Simulation summary

Formula, Space group, Case, Functional, Result, experiment
monoclinic Li2TcI6, C2/m, -, optB88-vdW, formation energy -0.58 eV atom⁻¹, -
orthorhombic NH4H2PSe2, Cmme, -, r2SCAN+D4, volume per atom 13.8 Å^3/atom, -
cubic CsNa2Sb, Fm-3m, -, HSEsol, net magnetic moment μ 0.00 μB/atom, -
tetragonal TiNb2Al, I4/mmm, -, r²SCAN, volume per atom 17.2 Å^3/atom, -
tetragonal Lu4NbTl3, I4/mcm, -, r²SCAN, volume per atom 24.4 Å^3/atom, -
CsFeP, P4/nmm, -, GGA-PBE, ρ 3.99 g/cm^3; signed distance to the hull of all other phases (positive above) -2 meV atom⁻¹; atomisation energy per atom 3.47 eV atom⁻¹; electronic DOS g(EF) 0.90 per eV per atom, -
Ba2V3O9, P21, -, r²SCAN, volume per atom 14.9 Å^3/atom, volume 14.70 Å³/atom (diffraction)
cubic Lu4C3, I-43d, -, r²SCAN, calculated band gap 0.80 eV, -
Hf2Zr3N6, C2/m, compare: mixture, GGA-PBEsol, V_PBEsol 12.43 Å^3/atom; E_f (PBEsol) -1.776 eV atom⁻¹, -
orthorhombic BeNiMnO4, Pnma, -, r2SCAN+U, modulus of rigidity (G) 128 GPa; Young's modulus E 320 GPa, -
orthorhombic TiMn2Fe4Al4Si2, Immm, -, r²SCAN, formation energy -0.34 eV atom⁻¹, -
NaBeP, Pnma, -, DD-RSH-CAM, calculated DD-RSH-CAM minimum direct gap minus fundamental gap 0.18 eV, -
tetragonal Ti2VMnOs4, P4/mmm, -, r²SCAN, modulus of rigidity (G) 139 GPa; Young's modulus E 355 GPa, -
beta-cristobalite silica, Fd-3m, -, HSE, calculated band gap 7.17 eV, "SiO2 (quartz, P3121): band gap 9.0 eV (approximate)"
tetragonal LiN, P4/mmm, -, r²SCAN, ρ 1.64 g/cm^3; signed distance to the hull of all other phases (positive above) 44 meV atom⁻¹; atomisation energy per atom 3.51 eV atom⁻¹; electronic DOS g(EF) 0.19 per eV per atom, -
hexagonal Tl3BO3 (thallium(I) orthoborate), P63/m, -, r2SCAN+rVV10, net magnetic moment μ 0.00 μB/atom, -